Calculated properties

ReO3-type WO3 (+4.5% shear strain between [110] and [001]) was studied in r2SCAN0, where its theoretical band-gap energy equals 2.61 eV. Experiment gives unstrained WO3 (P21/c) a band gap of 2.72 eV. Within PET-OMat-S (machine-learned potential), triclinic Ni2Cu4Pd (P-1, triclinic) is found to have a formation energy per atom of -0.01 eV/atom. monoclinic Cu4AgPt3 (P2/m, monoclinic) was studied in PET-OMat-S (machine-learned potential), where its G_H equals 58.79 GPa, its Young's modulus (Voigt–Reuss–Hill average) equals 157.9 GPa, its Hill-averaged Poisson ratio equals 0.343, its longitudinal wave speed c_L in a polycrystal equals 4.199 km s⁻¹, its polycrystalline transverse sound velocity equals 2.051 km s⁻¹ and its Debye temperature from elastic wave velocities equals 284.1 K. Within revTPSS, tetragonal In2Pd (I4/mcm, tetragonal) (remark: doubtful: it includes the strain energy of another functional's geometry) is found to have a formation energy per atom of -0.41 eV/atom. Pt3Ag7 (C2/m) (+1.5% biaxial strain in the (001) plane, other dimensions held) was studied in EAM (force field), where its strain-induced change in total energy equals 6.856 meV atom⁻¹ and its mean biaxial stress (tension positive) equals 4.355 GPa. Within r2SCAN+D3(BJ), monoclinic C4H6O2 (P21/c, monoclinic) is found to have a volume per atom of 8.4 Å3/atom. When it is measured, the volume is 8.96 Å³/atom (180 K, diffraction). rhombohedral PtC (R-3m, rhombohedral) was studied in r2SCAN-L, where its electronic DOS in a window of about ±0.2 eV centered on the Fermi energy equals 0.412 states/eV per atom and its mean Fermi velocity ⟨v_F⟩ equals 6.978 10⁵ m/s. Within DFT (PBEsol), rhombohedral AgCo2Si4 (R-3m, rhombohedral) (remark: without LO-TO splitting) is found to have a maximum zone-center phonon frequency (no LO-TO splitting) of 381 cm^-1.